DFT results

| compound | space group | theory | remark | result | lab value |
|---|---|---|---|---|---|
| PbCd2MnCl8 | P2/m | r²SCAN+U+rVV10 | - | calculated direct band gap 3.42 eV; calculated electronic band gap Eg with SOC included 3.39 eV | - |
| YCuSe2 | P-421m | hybrid DFT (HSE06) | - | calculated direct band gap 2.01 eV; calculated electronic band gap Eg with SOC included 2.01 eV | - |
| Rb2MgPu3O12 | R-3m | hybrid DFT (HSE06) | - | calculated direct band gap 2.69 eV | - |
| RbY(SeO4)2 | P-3 | hybrid DFT (HSE06) | - | calculated direct band gap 6.21 eV; calculated electronic band gap Eg with SOC included 6.20 eV | - |
| KAg2F3 | Cmc21 | hybrid DFT (HSE06) | - | calculated direct band gap 2.52 eV; calculated electronic band gap Eg with SOC included 2.42 eV | - |
| V2Te2O9 | Fdd2 | DFT (r2SCAN) | - | calculated direct band gap 2.53 eV; calculated electronic band gap Eg with SOC included 2.53 eV | optical gap = 2.0 eV (roughly, from the cutoff near 620 nm, at an unstated temperature, by optical transmission, on a single crystal), band gap = 2.0 eV (single crystal, absorption edge) |
| Ba2CeS4 | Pbam | hybrid DFT (HSE06) | - | calculated direct band gap 2.38 eV; calculated electronic band gap Eg with SOC included 2.25 eV; calculated direct band gap with SOC 2.32 eV | - |
| RbSnSb | R3m | hybrid DFT (HSE06) | - | calculated direct band gap 0.83 eV; calculated electronic band gap Eg with SOC included 0.68 eV; calculated direct band gap with SOC 0.71 eV | - |
| Rb2KCrOF5 | Fmm2 | hybrid DFT (HSE06) | - | calculated direct band gap 2.68 eV | - |
| Na3Mn2US6 | C2/m | hybrid DFT (HSE06) | - | calculated direct band gap 2.26 eV | - |
| K3InPu2O9 | P-3m1 | hybrid DFT (HSE06) | - | calculated direct band gap 2.69 eV | - |
| ZnVSF5 | P-1 | hybrid DFT (HSE06) | - | calculated direct band gap 1.76 eV | - |
| TaRuOsAl | F-43m | hybrid DFT (HSE06) | - | calculated direct band gap 1.05 eV; calculated electronic band gap Eg with SOC included 0.35 eV; calculated direct band gap with SOC 1.00 eV | - |
| Ca3SeS2 | Immm | DFT (r2SCAN) | - | calculated direct band gap 3.18 eV | - |
| La2Be2SiO7 | P-421m | DFT (r2SCAN) | - | calculated direct band gap 5.45 eV | - |
| Ba2HfS4 | I4/mmm | hybrid DFT (HSE06) | - | calculated direct band gap 1.78 eV; calculated electronic band gap Eg with SOC included 1.62 eV; calculated direct band gap with SOC 1.70 eV | - |
| TlBaSeBr | R-3m | hybrid DFT (HSE06) | - | calculated direct band gap 2.64 eV; calculated electronic band gap Eg with SOC included 2.35 eV; calculated direct band gap with SOC 2.40 eV | - |
| Cs2SrCd2Te4 | C2/m | r²SCAN+rVV10 | - | calculated direct band gap 1.97 eV; calculated electronic band gap Eg with SOC included 1.69 eV | - |
| CaBi2RhO6 | P21/c | hybrid DFT (HSE06) | - | calculated direct band gap 0.88 eV | - |
| C4H4Cl6Ga2N2 | P21/c | hybrid DFT (HSE06) | - | calculated direct band gap 4.09 eV; calculated electronic band gap Eg with SOC included 4.04 eV | - |
| NaAlMo2O8 | P-3m1 | hybrid DFT (HSE06) | - | calculated direct band gap 5.42 eV; calculated electronic band gap Eg with SOC included 5.34 eV | NaAlMo2O8 (monoclinic, C2/c): optical gap = 4.5 eV (ceramic, diffuse reflectance) |
| LiSmO2 | P21/c | hybrid DFT (HSE06) | 4f levels left out | calculated direct band gap 5.53 eV | - |
| SrMnPu2N4 | Cmcm | DFT (r2SCAN) | - | calculated direct band gap 0.43 eV; calculated electronic band gap Eg with SOC included 0.36 eV | - |
| GaTeSe2 | P1 | hybrid DFT (HSE06) | - | calculated direct band gap 1.65 eV; calculated electronic band gap Eg with SOC included 1.41 eV; calculated direct band gap with SOC 1.67 eV | - |
| Y2ZnSe4 spinel | - | hybrid DFT (HSE06) | - | calculated direct band gap 1.06 eV; calculated electronic band gap Eg with SOC included 0.91 eV; calculated direct band gap with SOC 0.91 eV | - |
| SrIn4Se7 | Pmn21 | r²SCAN+rVV10 | - | calculated direct band gap 1.67 eV | - |
| Ca2SiS4 | P21 | hybrid DFT (HSE06) | - | calculated direct band gap 4.06 eV; calculated electronic band gap Eg with SOC included 3.95 eV | - |
| Rb2KAs2Cl9 | P321 | r²SCAN+rVV10 | - | calculated direct band gap 2.57 eV | - |
| HfZr2Ni4Bi2Sb2 | I-42m | hybrid DFT (HSE06) | - | calculated direct band gap 1.38 eV; calculated electronic band gap Eg with SOC included 0.52 eV; calculated direct band gap with SOC 1.30 eV | - |
| Cr3SeBr7 | P3m1 | hybrid DFT (HSE06) | - | calculated direct band gap 2.64 eV | - |
| Sr3La2PuN6 | C2/m | DFT (r2SCAN) | - | calculated direct band gap 0.70 eV; calculated electronic band gap Eg with SOC included 0.34 eV | - |
| CsNaCeSe3 | P21/m | hybrid DFT (HSE06) | - | calculated direct band gap 2.00 eV; calculated electronic band gap Eg with SOC included 1.71 eV; calculated direct band gap with SOC 1.79 eV | - |